Experimentally, TiN (Fm-3m) has a volume of 9.51 Å³/atom (diffraction). According to AM05, TiN has a cell volume per atom of 9.2 Å^3/atom.
At the rev-vdW-DF2 level, CaI₂ (P3̄m1, trigonal) shows a cell volume per atom of 39.9 Å^3/atom.
Measurements on Dy2O3 (Ia-3) find a band gap of 4.9 eV (optical edge). According to DD-r2SCANH, Dy₂O₃ (Ia3̄, cubic) (with r2SCAN cell and atomic positions) (remark: 4f levels left out) has a calculated energy band gap of 6.62 eV.
In experiments on MnNiSb (F-43m), the band gap is 0 eV (C1_b half-Heusler, metallic, no gap). At the revPBE level, half-Heusler MnNiSb shows a calculated energy band gap of 0.00 eV.
At the vdW-DF3-opt2 level, hexagonal close-packed Y shows a spin magnetic moment of Y of 0.00 μ_B.
As measured, HgCr2S4 (Fd-3m) has an optical gap of 1.4 eV (optical absorption edge). At the r2SCAN0 level, HgCr₂S₄ (Fd3̄m, cubic) shows a calculated energy band gap of 1.95 eV.
At the revPBE level, CuCd(SeO3)2 (P21/c) (remark: it relaxed far from the starting structure) shows a spin magnetic moment of Cu of 0.59 μ_B.
According to optB86b-vdW, BaAg₂SnS₄ (I222, orthorhombic) has a heat of formation of -0.82 eV atom⁻¹.
According to r2SCAN+D3, δ-TiH2 (Fm-3m) has a net magnetic moment μ of 0.07 Bohr magnetons per atom.
At the r²SCAN level, galenobismutite (PbBi₂S₄) shows an energy of cohesion of 3.24 eV atom⁻¹.
Measurements on EuF2 (Fm-3m) find a zone-centre TO phonon of 203 cm⁻¹ (fluorite, 80 K). According to revPBE, EuF₂ (Fm3̄m, cubic) has a zone-center TO phonon frequency of 142 cm^-1.
In experiments on LuMnO3 (P63cm), a = 6.045, c = 11.394 Å. At the r2SCAN0 level, LuMnO₃ (P6₃cm, hexagonal) shows a lattice parameter along the a axis of 6.010 Å and a unit cell dimension c of 11.320 Å.
As measured, LaPO4 (P21/c) has a bulk modulus of 117 GPa (polycrystal). At the r2SCAN+D4 level, LaPO₄ (P2₁/c, monoclinic) shows a bulk modulus B0 of 120 GPa.
Experiment gives TiBr2 (P-3m1) a formation enthalpy of -407.4 kJ/mol (298 K). According to RPBE, TiBr2 (P-3m1) (remark: it relaxed far from the starting structure) has a heat of formation of -1.05 eV atom⁻¹.
At the r2SCAN+rVV10 level, thenardite-type Ag₂SO₄ shows an energy of cohesion of 3.99 eV atom⁻¹.
When CoSi (P213) is measured, the bulk modulus is 207 GPa. According to BLYP, B20 CoSi has a bulk modulus B0 of 162 GPa.
Experiment gives CdCl2 (R-3m) a = 3.86, c = 17.5 Å (C19). At the RPBE level, CdCl2 (R-3m) (remark: it relaxed far from the starting structure) shows a lattice parameter along the a axis of 3.985 Å and a unit cell dimension c of 21.679 Å.
In the lab, PbMoO4 (I41/a) shows a formation enthalpy of -1051.9 kJ/mol, or -1.817 eV/atom (wulfenite, 298.15 K). According to PBE+D3, wulfenite (PbMoO₄) (remark: D3 may have made this false) has a heat of formation of -1.86 eV atom⁻¹.
In experiments on MgCO3 (R-3c), the volume is 9.29 Å³/atom (diffraction). At the optB88-vdW level, magnesite (MgCO₃) shows a cell volume per atom of 9.4 Å^3/atom.
Experimentally, UN (Fm-3m) has an ordered moment of 0.75 μB (rocksalt, for U, neutron diffraction). According to r2SCAN+rVV10, rock-salt UN has a spin magnetic moment of U of 1.50 μ_B.
At the r2SCANh level, Nb₂AlC MAX phase (P6₃/mmc, hexagonal) shows a heat of formation of -0.64 eV atom⁻¹.
In experiments on AgGaTe2 (I-42d), the formation enthalpy is -140.2 kJ/mol. According to revPBE+D3, AgGaTe₂ (I4̄2d, tetragonal) has a heat of formation of -0.15 eV atom⁻¹.
In the lab, ZnSb (Pbca) shows a = 6.205, b = 7.746, c = 8.103 Å (orthorhombic ZnSb, 300 K, powder XRD, on the paper's own axes). According to AM05, CdSb-type ZnSb has a lattice parameter along the a axis of 6.163 Å, a cell length b of 7.693 Å and a unit cell dimension c of 8.083 Å.
As measured, SrFe2As2 (I4/mmm) has a = 3.928, c = 12.392 Å (tetragonal ThCr2Si2-type (122), powder X-ray diffraction). According to LAK, SrFe₂As₂ (I4/mmm, tetragonal) has a lattice parameter along the a axis of 4.028 Å and a unit cell dimension c of 13.020 Å.
In experiments on BaY2CuO5 (Pnma), the formation enthalpy is -2656 kJ/mol (orthorhombic Pnma, 298 K, dissolution calorimetry). According to RPBE, green phase BaY₂CuO₅ has a heat of formation of -2.52 eV atom⁻¹.
As measured, Ag2GeS3 (Cmc21) has a band gap of 1.98 eV (optical absorption edge). According to GGA-PBE, Ag₂GeS₃ (Cmc2₁, orthorhombic) has a calculated energy band gap of 0.40 eV.
Measurements on TlAsS2 (P21/c) find a band gap of 1.8 eV (lorandite). At the GGA-PBEsol level, TlAsS2 (P21/c) shows a calculated energy band gap of 1.33 eV.
In experiments on CsSnCl3 (Pm-3m), the band gap is 2.83 eV (cubic perovskite, powder, 300 K, UV-visible diffuse reflectance). At the LC-ωPBE level, cubic CsSnCl₃ (Pm3̄m, cubic) (geometry: r2SCAN-rVV10) shows a calculated energy band gap of 5.16 eV.
When SrMg3SiN4 (I41/a) is measured, the optical gap is 3.9 eV (tetragonal, UCr4C4-type). According to HSE, SrMg₃SiN₄ (I4₁/a, tetragonal) has a calculated energy band gap of 3.80 eV.
Measurements on WC (P-6m2) find a formation enthalpy of -37.7 kJ/mol (298 K). At the r2SCAN-L level, hexagonal WC shows a heat of formation of -0.15 eV atom⁻¹.
Measurements on Mo2N (I41/amd) find a = 4.204 Å (β, tetragonal). According to r²SCAN, Mo2N (I41/amd) has a lattice parameter along the a axis of 4.258 Å and a unit cell dimension c of 7.913 Å.
Experimentally, Co3S4 (Fd-3m) has a volume of 14.84 Å³/atom (diffraction). At the r2SCAN+rVV10 level, spinel Co₃S₄ shows a cell volume per atom of 14.9 Å^3/atom.